Experimentally, unstrained InP (cubic (-43m), F-43m) has a band gap of 1.35 eV. We ran GLLB-SC on the indium phosphide InP (+2% equibiaxial strain in (001), other strain components zero) and found that its calculated band gap is 1.13 eV.

We ran DFT (LDA) on Sn2PtSe6 [P-3m1] (on the lattice of Sn2PtS6) and found that its calculated band gap is 0.00 eV.

When ordered CsCl0.5Br0.5 [R-3m, rhombohedral] is calculated with DFT (PBE), the calculated band gap is 4.43 eV.

When the Al-Nb-Ru compound Al4NbRu5 [P4/m, tetragonal] is calculated with DFT (LDA), the calculated band gap is 0.00 eV.

We ran DFT (PBEsol) on the tantalum niobium nitride TaNb5N6 [Cm, monoclinic] (+1.5% equibiaxial strain in (001)) and found that its calculated band gap is 0.00 eV.

When Al2As6Ga5Sb [R3m, rhombohedral] (at 8 GPa) is calculated with DFT (LDA), the calculated band gap is 0.22 eV.

We ran HSE06@PBE on a nanosheet of molybdenum telluride MoTe2 (under an in-plane biaxial strain of +2.4%) and found that its calculated band gap is 1.51 eV.

Experimentally, FNa (Fm-3m) has a band gap of 11.5 eV (approximate). When rock-salt FNa is calculated with GW (G₀W₀@PBE), the calculated band gap is 10.66 eV.

When the Ti-W-Al compound TiWAl2 [I4/mmm, tetragonal] is calculated with DFT (r2SCAN), the calculated band gap is 0.00 eV.

When the calcium magnesium fluoride CaMgF4 [Cmcm, orthorhombic] is calculated with PBE0@PBE, the calculated band gap is 8.77 eV.

Experiment gives O2Ti (Pbcn) a band gap of 3.18 eV (powder, nanostructure, valence-loss EELS and UV-VIS diffuse reflectance). When O2Ti-II is calculated with GW (G₀W₀@PBE), the calculated band gap is 3.97 eV.

When the potassium rubidium sodium sulfide K3RbNa4S4 [P-43m, cubic] is calculated with DFT (PBEsol), the calculated band gap is 2.24 eV.

When ordered GeSe0.75Te0.25 [Pm, monoclinic] (-1% equibiaxial strain in (001)) is calculated with r2SCAN+rVV10, the calculated band gap is 0.53 eV.

When antifluorite Na2Se (-1% equibiaxial strain in (110)) is calculated with HSE06@PBE, the calculated band gap is 2.98 eV.

We ran PBE+D3(BJ) on SnGeSb4Te8 [Cm] (-1.5% biaxial strain in the (100) plane) (remark: doubtful: the gap is so narrow that the bands may be crossed or inverted) and found that its calculated band gap is 0.07 eV.

When FH2La [P4/mmm, tetragonal] is calculated with DFT (PBEsol), the calculated band gap is 1.95 eV.